DFT results

As measured, Ti (hcp, P63/mmc) has a work function of 4.33 eV. According to DFT (LDA), the (10-10) face of titanium in #191 (16.7 Å film) has a work function Φ of 3.88 eV.
At the DFT (LDA) level, the (11-20) surface of Sr2N in R-3m (5.7 Å film) shows a work function Φ of 1.11 eV.
At the DFT-PBE level, the (11-20) face of Al2InScN4 in #166 (4.6 Å film) shows a work function Φ of 4.49 eV.
At the DFT (LDA) level, the (0001) face of CuAu2 in #164 (13.4 Å film) shows a work function Φ of 5.19 eV.
According to DFT-PBE, the (100) surface of Ru2GeSi in P21 (14.4 Å film) has a work function Φ of 4.56 eV.
According to rev-vdW-DF2, the (010) face of TiRuHfN3 in #44 (6.2 Å film) has a work function Φ of 3.63 eV.
According to DFT-PBE, the (001) surface of Mg3Ru2 in P4132 (3.5 Å film) has a work function Φ of 3.85 eV.
Measurements on TiSi2 (Fddd) find a work function of 3.95 eV. At the DFT-PBEsol level, the (001) face of C49 titanium disilicide in #63 (5.3 Å film) shows a work function Φ of 4.51 eV.
Experimentally, WN (phase not stated) has a work function of 5 eV (capacitor top electrode material). At the PW91 level, the (10-10) face of tungsten mononitride in #186 (7.5 Å film) shows a work function Φ of 4.37 eV.
Experiment gives WSi2 (I4/mmm) a work function of 4.7 eV (300 K). At the DFT (LDA) level, the (001) surface of tetragonal WSi2 in I4/mmm (7.8 Å film) shows a work function Φ of 4.72 eV.
At the MS2 level, Cl replacing Te in a sheet of HfSeTe (25% Cl) (remark: doubtful) shows a work function Φ of 4.53 eV.
At the DFT-PBE level, the (11-20) face of InTi in #187 (7.7 Å film) shows a work function Φ of 3.71 eV.
According to DFT (LDA), a (110) surface slab of aluminum arsenide (about 12 Å thick, with N for the outermost As) (remark: doubtful) has a work function Φ of 4.92 eV.
According to DFT-PBEsol, the (100) face of Hf3Si2 in #127 (3.5 Å film) has a work function Φ of 3.91 eV.
As measured, C (graphene, P63/mmc) has a work function of 4.6 eV (monolayer). According to r2SCAN+rVV10, a 2D slab of carbon in #69 (5 layers) has a work function Φ of 4.30 eV.
At the PW91 level, a (10-10) film of TiMoN2 (about 7 Å thick, with As for the outermost N) shows a work function Φ of 4.87 eV.
At the r2SCAN+rVV10 level, the (110) face of TaTiSi4 in #22 (6.2 Å film) shows a work function Φ of 4.29 eV.
According to DFT-PBEsol, the (100) surface of WMoN2 in Pmm2 (7.1 Å film) has a work function Φ of 4.49 eV.
According to DFT (r2SCAN), the (11-20) surface of SrAlGe in P-6m2 (12.9 Å film) has a work function Φ of 3.75 eV.
At the DFT (LDA) level, the (001) face of ordered Ta0.6Nb0.4 in #12 (15.4 Å film) shows a work function Φ of 4.00 eV.
Experimentally, SnSe (Pnma) has a work function of 3.9 eV. According to LAK, the (110) face of rock salt tin selenide (14.7 Å film) (remark: doubtful: the k-mesh, or the interpolation on it, may be too coarse) has a work function Φ of 4.00 eV.
According to vdW-DF-cx, the (001) face of rock salt lutetium bismuthide in #225 (12.3 Å film) has a work function Φ of 3.92 eV.
According to DFT-PBEsol, the (110) face of monteponite (cadmium oxide) (10.1 Å film) has a work function Φ of 5.03 eV.
Experimentally, NbSi2 (P6222) has a work function of 4.2 eV. At the DFT (LDA) level, the (0001) face of C40 niobium disilicide (6.6 Å film) shows a work function Φ of 4.31 eV.